First-principles data

Cd3ZnSe4 in Amm2 | PET-OMAD-S+D3(BJ) (machine-learned potential) | volume 25.8 Å^3/atom
orthorhombic NaO4Cl in Cmcm | SevenNet-0 (machine-learned potential) | volume 14.2 Å^3/atom; vs experiment: volume = 13.58 Å³/atom (diffraction)
B1 hafnium mononitride | GGA-PBE | volume 11.7 Å^3/atom; vs experiment: volume = 11.53 Å³/atom (diffraction)
NaNiSe2 in C2/c | GGA-PBEsol | volume 20.7 Å^3/atom
Cr2Ti3N5 in C2/m | GGA-PBEsol | volume 8.9 Å^3/atom
lanthanum rhodate in Pnma | LDA | volume 12.0 Å^3/atom; vs experiment: volume = 12.43 Å³/atom (294 K, diffraction)
Sb2Se2Te in R3m | SevenNet-l3i5+D3(BJ) (machine-learned potential) | volume 27.7 Å^3/atom; vs experiment: volume = 28.79 Å³/atom (diffraction)
Ti3TaGe2Si6 in C2 | PET-OMat-S (machine-learned potential) | volume 14.8 Å^3/atom
Zn2Cd4Te5S in P1 | LDA | volume 29.5 Å^3/atom
HgCd4S5 in I-4m2 | GGA-PBE | volume 26.3 Å^3/atom
VTiC2 in R-3m | GGA-PBE | volume 9.6 Å^3/atom
SnHfGe3SiN8 in Pm | GGA-PBE | volume 13.7 Å^3/atom
CoFe4 in C2/m | MACE-MPA-0 (machine-learned potential) | volume 11.8 Å^3/atom
AlGa3N4 in Pm | GGA-PBE | volume 11.5 Å^3/atom
TiHf3N4 in Cm | SevenNet-l3i5 (machine-learned potential) | volume 11.3 Å^3/atom
zinc-blende AlP in F-43m | MACE-MPA-0+D3(BJ) (machine-learned potential) | volume 20.1 Å^3/atom
AlTaO4 in P2/c | GGA-PBE | volume 10.3 Å^3/atom; vs experiment: AlTaO4 (C2/m): volume = 11.73 Å³/atom (diffraction)
CuCa2O2Br2 in I4/mmm | PBE+D3(BJ) | volume 17.9 Å^3/atom; vs experiment: volume = 18.52 Å³/atom (diffraction)
Zn3MgO4 in Pm | MACE-MPA-0+D3(BJ) (machine-learned potential) | volume 12.1 Å^3/atom
Hf2GeSi3 in C2 | MACE-MPA-0 (machine-learned potential) | volume 16.5 Å^3/atom
GeSSe in P3m1 | PBE+D3 | volume 21.6 Å^3/atom
SnSi3Ge4 in P-43m | GGA-PBE | volume 23.7 Å^3/atom
Au2SbAsO8 in C2 | MACE-MPA-0+D3(BJ) (machine-learned potential) (remark: doubtful: it relaxed to a cell whose proportions differ from the given one's by over 8%) | volume 16.6 Å^3/atom
In4As3P in P-43m | MACE-MPA-0 (machine-learned potential) | volume 28.9 Å^3/atom
Lu in P63/mmc | GGA-PBE | volume 29.1 Å^3/atom; vs experiment: volume = 29.50 Å³/atom (diffraction)
tin in P63/mmc | GGA-PBE | volume 36.8 Å^3/atom; vs experiment: Sn (I41/amd): volume = 27.05 Å³/atom (diffraction)
SnSeS in Imma | r²SCAN | volume 25.4 Å^3/atom
Mo2Nb in P-3m1 | LDA | volume 15.8 Å^3/atom
Al5P3N2 in R3m | GGA-PBE | volume 16.5 Å^3/atom
HfTi3N4 in C2/m | MACE-MPA-0 (machine-learned potential) | volume 10.2 Å^3/atom
CdZn5Mg2O8 in Pm | MACE-MPA-0+D3(BJ) (machine-learned potential) | volume 12.6 Å^3/atom
ZrHfSi2Se2 in Imma | GGA-PBEsol | volume 17.8 Å^3/atom